Calculated properties

According to revTPSS, rock salt NaI has a V/N of 34.1 Å³/atom. As measured, it has a volume of 33.90 Å³/atom (diffraction).
According to rigid-ion Morse (force field), cubic BaSnO3 (space group Pm-3m) has a V/N of 14.0 Å³/atom. Measurements on it find a volume of 13.87 Å³/atom (diffraction).
At the DFT-PBE level, fcc Ag (+0.75% (001) biaxial strain) shows a V/N of 17.9 Å³/atom. As measured, unstrained Ag (Fm-3m) has a volume of 16.87 Å³/atom (diffraction).
According to DFT (LDA), HfCu$_2$In (space group Fm-3m) has a V/N of 15.2 Å³/atom.
According to DFT-PBEsol, B2 ScCu (space group Pm-3m) has a V/N of 16.6 Å³/atom. Experimentally, it has a volume of 17.26 Å³/atom (diffraction).
According to PBE+D4, β-LiAl (space group Fd-3m) (-3% uniaxial strain parallel to [111]) has a V/N of 15.2 Å³/atom.
According to PET-OMat-S+D3(BJ) (machine-learned potential), ceria (CeO$_2$) (space group Fm-3m) has a V/N of 13.4 Å³/atom. In experiments on it, the volume is 13.18 Å³/atom (298 K, diffraction).
At the MACE-MPA-0 (machine-learned potential) level, MgZnSe$_2$ (space group R-3m) shows a V/N of 20.0 Å³/atom.